r²SCAN run on Ni7Al (I4/mmm), (100) plane strained biaxially by -0.75% (remark: without LO-TO splitting) finished: highest optical phonon frequency at Γ = 346 cm^-1
r²SCAN run on YAgS2 (P2/m) (remark: without LO-TO splitting) finished: highest optical phonon frequency at Γ = 318 cm^-1
PBEsol run on 3R β-CuCNS (R3m), +2% uniaxial strain along [11-20], other dimensions held (remark: without LO-TO splitting) finished: highest optical phonon frequency at Γ = 2157 cm^-1 [expt.: unstrained CuCNS (3-layer polytype, R3m): highest zone-centre phonon 2173 cm⁻¹ (powder, Raman)]
PBEsol run on TaW3Mo2 (Cmm2) (remark: without LO-TO splitting) finished: highest optical phonon frequency at Γ = 252 cm^-1
PBEsol run on Ti2AgPdGa2 (P-6m2) (remark: without LO-TO splitting) finished: highest optical phonon frequency at Γ = 276 cm^-1
r²SCAN+D3(BJ)-ATM run on Na2PdO3 (C2/m) (remark: without LO-TO splitting) finished: highest optical phonon frequency at Γ = 559 cm^-1
r²SCAN run on LaYO3 (P3m1), (0001) plane strained biaxially by -2.25% (remark: without LO-TO splitting) finished: highest optical phonon frequency at Γ = 492 cm^-1
MACE-MPA-0 (machine-learned potential) run on ScAgPdIn (F-43m) (remark: without LO-TO splitting) finished: highest optical phonon frequency at Γ = 178 cm^-1
PBEsol run on ordered HgS0.5Se0.5 (R3m) (remark: without LO-TO splitting) finished: highest optical phonon frequency at Γ = 244 cm^-1
PBEsol run on TaNi2Al (Fm-3m), -0.5% biaxial strain in the (001) plane (remark: without LO-TO splitting) finished: highest optical phonon frequency at Γ = 307 cm^-1
PET-OMAD-S (machine-learned potential) run on Hg3ZnSeTe3 (Pmm2), (001) biaxial strain, ε∥ = +2.4%, ε⊥ = 0 (remark: without LO-TO splitting) finished: highest optical phonon frequency at Γ = 165 cm^-1
PET-OMat-S (machine-learned potential) run on TiTaNbC3 (P4mm) (remark: without LO-TO splitting) finished: highest optical phonon frequency at Γ = 658 cm^-1
r²SCAN run on CrIr3 (Pm-3m) (remark: without LO-TO splitting) finished: highest optical phonon frequency at Γ = 196 cm^-1
PBEsol run on Ti4GaN2S (P-6m2) (remark: without LO-TO splitting) finished: highest optical phonon frequency at Γ = 600 cm^-1
r²SCAN+D3(BJ) run on H5NCl2 (Imm2) (remark: without LO-TO splitting) finished: highest optical phonon frequency at Γ = 3306 cm^-1
MACE-MPA-0 (machine-learned potential) run on SrNiPtZn2 (Cmcm) (remark: without LO-TO splitting) finished: highest optical phonon frequency at Γ = 196 cm^-1
optB88-vdW run on antifluorite Li2O (remark: without LO-TO splitting) finished: highest optical phonon frequency at Γ = 524 cm^-1 [expt.: highest zone-centre phonon 520 cm⁻¹ (antifluorite, powder, Raman spectroscopy)]
rVV10 run on SnSe (Fmm2), external pressure of 3 GPa (remark: without LO-TO splitting) finished: highest optical phonon frequency at Γ = 159 cm^-1
r²SCAN run on CuCdGaS3 (Cm), (001) plane strained biaxially by -3% (remark: without LO-TO splitting) finished: highest optical phonon frequency at Γ = 379 cm^-1
HSE06 run on Cu2MnSiSe4 (I-42m), (001) plane strained biaxially by -0.8% (remark: without LO-TO splitting) finished: highest optical phonon frequency at Γ = 422 cm^-1
PET-MAD-S 1.6 (machine-learned potential) run on CaCuZnAl (R3m) (remark: without LO-TO splitting) finished: highest optical phonon frequency at Γ = 329 cm^-1
SevenNet-0 (machine-learned potential) run on In2Ga2AsP3 (R3m), external pressure of 2 GPa (remark: without LO-TO splitting) finished: highest optical phonon frequency at Γ = 423 cm^-1
rVV10 run on ZrSn2Te6 (P-31m) (remark: without LO-TO splitting) finished: highest optical phonon frequency at Γ = 170 cm^-1
r²SCAN run on YTlSSe (P-6m2), -1.2% uniaxial deformation along [0001] (remark: without LO-TO splitting) finished: highest optical phonon frequency at Γ = 285 cm^-1